Simulation summary

orthorhombic Y2NBr3 (#72) by r2SCAN -> volume per atom 24.4 Å³/atom
orthorhombic MoCo2B4 (#71), (010) in-plane biaxial strain of -3% by PBEsol -> a 2.916 Å, b lattice parameter 3.102 Å, length of lattice vector c 11.99 Å, mass density 7.869 g/cc, average nearest-neighbour interatomic distance 1.876 Å, shortest B–neighbor distance in the first coordination shell 1.731 Å [lab value: MoCo2B4 (Immm): a = 3.018, b = 3.079, c = 12.57 Å (diffraction, on the paper's own axes)]
In3Al2As5 (Cm), +1.5% biaxial strain in the (001) plane, other dimensions held by PBEsol -> computed E_g^dir 0.260 eV
MgZnSc4O8 (F-43m), -2.4% uniaxial strain along [001] by r2SCAN -> hole effective mass m_h* harmonically averaged over directions 1.317 m0, total energy per atom referenced to zero strain 3.523 meV/atom, axial stress under uniaxial loading (tensile positive) -3.706 GPa
orthorhombic InAu3S2 (#51) by HSE06+D3(BJ) -> computed band gap E_g 0.00 eV
Sn3Se2Te (I4/mmm), +2% biaxial strain in the (100) plane by PBEsol -> volume per atom 28.6 Å³/atom
orthorhombic Al2B2N3Sb (#38) by MACE-MPA-0 (machine-learned potential) (remark: doubtful: it relaxed to a cell whose proportions differ from the given one's by over 8%) -> lowest q = 0 optical phonon frequency ν_opt (minus sign if imaginary) 79.31 cm-1
delta′-NbN (#194), external pressure of 15 GPa by r2SCAN -> volume per atom 10.5 Å³/atom [lab value: NbN (P63/mmc) at ambient pressure: volume = 10.55 Å³/atom (diffraction)]
8H-ZnS, initial symmetry P63mc, configuration 1 by rev-vdW-DF2 -> computed E_g^dir 1.863 eV [lab value: band gap = 3.83 eV (8H)]
rhombohedral Co3IrSi4 (#146) by PBE -> ΔH_f -0.59 eV per atom
Ge2MoCrTe6, two-dimensional crystal, uniaxially strained in-plane by +0.5%, normal to a shortest lattice vector by PW91 -> computed band gap E_g 0.33 eV
HfO2 (P42/nmc), -0.5% uniaxial strain along [001] by PBE -> a 3.591 Å, length of lattice vector c 5.202 Å, mass density 10.42 g/cc, average nearest-neighbour interatomic distance 2.066 Å, shortest O–neighbor distance in the first coordination shell 2.066 Å, maximum distance from O to its first-shell neighbors 2.066 Å [lab value: unstrained HfO2 (tetragonal, P42/nmc): density = 10 g/cm³]
hcp Mg (#194), external pressure of 2 GPa by PBE -> DOS near E_F (about ±0.2 eV) 0.411 states/eV per atom
orthorhombic ordered W0.5Mo0.5Se2 (#51), (001) in-plane biaxial strain of -0.5% by r2SCAN+D3(BJ) -> volume per atom 20.3 Å³/atom
TaWCN (Pmm2) by PET-MAD-S 1.6 (machine-learned potential) -> volume per atom 10.7 Å³/atom
Al2PAs (P-4m2), +3% shear strain between [001] and [110] by revPBE+D3 -> computed E_g^dir 1.455 eV
NaCl-type GdS by PBEsol -> computed band gap E_g 0.00 eV
tetragonal Zr2SiN4 (#122) by PET-OMAD-S+D3(BJ) (machine-learned potential) -> ΔH_f -1.51 eV per atom
rhombohedral In2PBr (#160) by PET-OMAD-S+D3(BJ) (machine-learned potential) (remark: without LO-TO splitting) -> highest Γ-point phonon frequency 341 cm-1
tetragonal FePd2PtNi4 (#99), lattice fixed to that of FeCo2PtNi4 by r2SCAN -> DOS near E_F (about ±0.2 eV) 0.917 states/eV per atom, spin polarisation in the vicinity of the Fermi level -65.69 %, largest on-site spin moment 3.167 μB
cubic Na3MgYSe4 (#215) by PBE -> electron band mass 0.48 m0
monoclinic CoPt3Si4 (#6) by AM05 -> DOS near E_F (about ±0.2 eV) 0.276 states/eV per atom
monoclinic Al2B3N2P3 (#8) by LDA -> volume per atom 11.6 Å³/atom
ZnSn3O4 (I4mm), -2% uniaxial strain along [001] by PBE+D3(BJ) -> hole effective mass m_h* harmonically averaged over directions 1.239 m0, total energy per atom referenced to zero strain 1.016 meV/atom, axial stress under uniaxial loading (tensile positive) -0.748 GPa
Sc2O3 (C2/m), at 4 GPa by rigid-ion Morse (force field) -> enthalpy relative to the R-3c phase 95.51 meV/atom
tetragonal PtHg2 (#123), +3% uniaxial deformation along [110], cell otherwise fixed by vdW-DF2 -> DOS near E_F (about ±0.2 eV) 0.307 states/eV per atom, Fermi velocity averaged over the Fermi surface 9.942 10⁵ m/s, axial stress under uniaxial loading (tensile positive) 2.582 GPa
rhombohedral ordered Ge0.125Si0.875 (#160), -1.5% strain applied along the [0001] axis by Tersoff (force field) -> volume per atom 20.2 Å³/atom
cubic perovskite RbZnF3 (Pm-3m), +1% biaxial strain in the (110) plane by PBE+D3 -> total energy per atom referenced to zero strain 1.102 meV/atom, average in-plane stress (σ_xx + σ_yy)/2 (tensile > 0) 1.181 GPa
monoclinic TaMo3S7Te (#8), (100) in-plane biaxial strain of -0.5% by r2SCAN+D3(BJ) -> maximum distance from S to its first-shell neighbors 2.451 Å, perpendicular strain ε_⊥ along the (100) normal 0.198 %
orthorhombic TiSiO4 (#65), +2.4% strain applied along the [100] axis by HSE06 -> computed E_g^dir 2.677 eV
BaPb2Sn3O9 (P4/mmm), +1% biaxial strain in the (001) plane by PBEsol (remark: doubtful) -> hole effective mass m_h* harmonically averaged over directions 1.346 m0
trigonal TiWN2 (#156) by PET-MAD-S 1.6 (machine-learned potential) -> volume per atom 9.9 Å³/atom